Simulation summary

| Compound | Space group | Functional | Result | observed |
|---|---|---|---|---|
| Ra2PbTiO6 | Fm-3m | HSE | calculated E_g^dir 2.66 eV | - |
| C8H8BNF2 | P21 | HSE | calculated E_g^dir 2.20 eV | - |
| Cs2InAsTe | C2/m | r2SCAN+rVV10 | calculated E_g^dir 1.63 eV | - |
| NaGe3N4 | Pbca | HSE | calculated E_g^dir 3.72 eV | - |
| ZnAu2GeS4 | P-4 | HSE | calculated E_g^dir 3.50 eV | - |
| ordered Ga0.75Al1.25O3 | Cm | HSE | calculated E_g^dir 5.58 eV; calculated band gap with SOC 5.57 eV; mass per unit volume 4.52 g/cm³; decomposition energy ΔE_d (compound minus competing phases) 30 meV/atom | - |
| PaMgCAs | P4/nmm | HSE | calculated E_g^dir 1.22 eV | - |
| GaAl3N4 | P63mc | HSE | calculated E_g^dir 4.95 eV; calculated band gap with SOC 4.95 eV; mass per unit volume 4.04 g/cm³; decomposition energy ΔE_d (compound minus competing phases) 3 meV/atom | Al0.75Ga0.25N (alloy, wurtzite, P63mc): band gap = 5.25 eV (film, 300 K, deep-UV photoluminescence); GaAl3N4 (alloy, P63mc): band gap = 5.2 eV (film, doped, 295 K, photoluminescence) |
| pyrite-type NiS2 | Pa-3 | HSE | calculated E_g^dir 2.49 eV | - |
| Na2VO3 | Cmc21 | r2SCAN+U | calculated E_g^dir 2.13 eV | - |
| LiGaO2 | I-42d | r²SCAN | calculated E_g^dir 3.96 eV | LiGaO2 (Pna21): band gap = 5.6 eV (powder, optical band gap) |
| Cs4Ge4O6SeS3 | R3m | HSE | calculated E_g^dir 3.85 eV; mass per unit volume 3.22 g/cm³ | - |
| α-cesium monoantimonide | - | r²SCAN | calculated E_g^dir 0.81 eV | band gap = 0.8 eV |
| MnGeP2 (manganese germanium phosphide) | I-42d | HSE | calculated E_g^dir 2.35 eV | - |
| AgCu2TaTe4 | P-42m | HSE | calculated E_g^dir 2.28 eV | - |
| 3R-cuprous thiocyanate | - | HSE | calculated E_g^dir 3.67 eV; mass per unit volume 2.81 g/cm³; decomposition energy ΔE_d (compound minus competing phases) 257 meV/atom | CuSCN (phase not stated): density = 2843 kg/m³ (298 K); CuSCN (rhombohedral beta-CuSCN, R3m): smallest direct gap = 3.84 eV (film, UV-vis absorption) |
| Al2Si2O7 | C2/m | HSE | calculated E_g^dir 7.30 eV | - |
| TiO2 | Pmmn | r²SCAN | calculated E_g^dir 3.48 eV | TiO2 (anatase, I41/amd): smallest direct gap = 3.5 eV |
| ordered CaSnTe1.5Se0.5 | P21/m | HSE | calculated E_g^dir 0.80 eV | - |
| YAc3Be4O10 | P1 | HSE | calculated E_g^dir 5.92 eV; calculated band gap with SOC 5.88 eV | - |
| CaV2O6 (calcium metavanadate) | I4mm | HSE | calculated E_g^dir 1.25 eV; mass per unit volume 3.38 g/cm³; decomposition energy ΔE_d (compound minus competing phases) 153 meV/atom | - |
| TlAsS2 | Cc | r²SCAN | calculated E_g^dir 1.98 eV | TlAsS2 (lorandite, P21/c): band gap = 1.8 eV |
| Cs2CdGeO4 | Pca21 | HSE | calculated E_g^dir 4.25 eV | - |
| ZnNiAl4O8 | F-43m | r2SCAN+U | calculated E_g^dir 3.26 eV | - |
| KNiF5 | P21 | HSE | calculated E_g^dir 3.39 eV | - |
| NaBe2AlO4 | R-3m | HSE | calculated E_g^dir 7.52 eV | - |
| AgGaTe2 | I-42d | HSE | calculated E_g^dir 1.19 eV; mass per unit volume 5.82 g/cm³; decomposition energy ΔE_d (compound minus competing phases) -61 meV/atom | band gap = 1.15 eV, density = 6.05 g/cm³ (chalcopyrite, X-ray) |
| Bi2MgB4O10 | P21/c | HSE | calculated E_g^dir 4.16 eV; mass per unit volume 6.60 g/cm³ | - |
| LiGaGe2N4 | Pc | HSE | calculated E_g^dir 4.00 eV; mass per unit volume 5.27 g/cm³; decomposition energy ΔE_d (compound minus competing phases) -13 meV/atom | - |
| Li2Nb4O11 | R3c | HSE | calculated E_g^dir 4.56 eV; calculated band gap with SOC 4.28 eV; mass per unit volume 4.59 g/cm³; decomposition energy ΔE_d (compound minus competing phases) 42 meV/atom | - |
| Ge4Se3S | P-1 | HSE | calculated E_g^dir 1.47 eV; calculated band gap with SOC 1.46 eV | GeS0.25Se0.75 (alloy, Pnma): band gap = 1.27 eV (nanostructure, diffuse reflectance) |
| Mg2HgTe3 | P61 | HSE | calculated E_g^dir 2.03 eV | - |